1. Fr<sub>3</sub>HBr<sub>2</sub> [No. 164]: PBEsol formation energy -1.2 eV per atom
2. InAl<sub>5</sub>P<sub>2</sub>As<sub>4</sub> [No. 156], at 2 GPa: r2SCAN hole mass (harmonic mean over directions) 0.317 m_e
3. Cu<sub>2</sub>SiS<sub>3</sub> [No. 8]: PET-MAD-S 1.6 (machine-learned potential) highest zone-centre vibration of the computed cell 561.9 cm⁻¹, energy relative to the Cc order 134.6 meV/atom
4. Ag<sub>6</sub>AsPO<sub>8</sub> [No. 146], biaxially strained by -4.5% in the (10-10) plane: LC-ωPBE (remark: doubtful: the cells may differ in a second way, such as a distortion that only some of them made, so their differences needn't come from the stated change) calculated smallest direct gap 7.125 eV
5. lanthanum scandium arsenide LaSc<sub>3</sub>As<sub>4</sub> [No. 65]: HSE06 calculated band gap 0.0 eV
6. intermetallic V<sub>2</sub>CrIr<sub>9</sub> [No. 123]: HSE06 formation energy -0.5 eV per atom
7. Ga<sub>2</sub>Al<sub>2</sub>NSb<sub>3</sub> [No. 8]: PBEsol volume 23 Å³ per atom
8. ordered Cs<sub>0.5</sub>K<sub>0.25</sub>Rb<sub>0.25</sub>Mg<sub>0.5</sub>Cd<sub>0.5</sub>Sb [No. 42], uniaxially strained by +2.4% along [100], zero transverse strain: PBEsol calculated smallest direct gap 0.258 eV
9. MgVF6 [Fm-3m]: MACE-MPA-0 (machine-learned potential) volume 15 Å³ per atom
10. silver(I) hexafluoroantimonate [No. 225]: r2SCAN (remark: doubtful) mean distance from the Ag site to its 6 nearest neighbours 2.404 Å
11. strontium palladium antimonide SrPdSb [No. 194]: PBEsol bulk modulus 60 GPa
12. indium aluminum phosphide In<sub>2</sub>AlP<sub>3</sub> [No. 44]: HSE06@PBE calculated smallest direct gap 2.080 eV
13. Hg5Se4Te [Immm]: TASK (remark: doubtful) density of states within about 0.2 eV of the Fermi level 0.427 states/eV per atom
14. niobium(IV) sulfide [No. 166]: r2SCAN-L calculated band gap 0.0 eV; vs lab value: NbS2 (phase not stated): band gap = 0 eV (a metal, no gap)
15. cesium gallium bromide CsGaBr<sub>6</sub> [No. 1]: EV93 mean electronic relative permittivity 2.986, long-wavelength refractive index (mean over directions) 1.728
16. Eu<sub>4</sub>GeSTe<sub>4</sub> [No. 107]: SevenNet-0 (machine-learned potential) formation energy -1.4 eV per atom
17. YAlTa2O8 [P2]: PBEsol electron effective mass 1.99 electron masses
18. Cs2UO2Br4 [C2/m]: BEEF-vdW bulk modulus 11 GPa
19. SrIrPdO6 [P312]: HSE06 largest spin moment on one atom 1.543 μB
20. C22H18N4O6S2 [P21/c], +1.5% uniaxial strain along [100]: r2SCAN+D3(BJ) volume 10 Å³ per atom; vs lab value: unstrained C22H18N4O6S2 (P21/c): volume = 9.99 Å³/atom (123 K, diffraction)
21. strontium cadmium germanide SrCd<sub>4</sub>Ge<sub>3</sub> [No. 123]: r2SCAN density 6.602 g/cm³, lattice constant a 4.650 Å
22. ordered Ba<sub>0.5</sub>Ca<sub>0.5</sub>Ag<sub>2</sub>GeS<sub>4</sub> [No. 16]: MN15 calculated smallest direct gap 3.147 eV
23. Ca2PdAu3In2 [P3m1]: r2SCAN lattice constant a 4.693 Å, lattice constant c 9.143 Å, density 9.591 g/cm³, mean distance to the nearest neighbour 2.872 Å, shortest distance from Ca to its first shell of neighbours 2.999 Å, longest distance from Ca to its first shell of neighbours 3.535 Å
24. CoWF6 [R-3]: MGGAC magnetic moment 0.1 μB per atom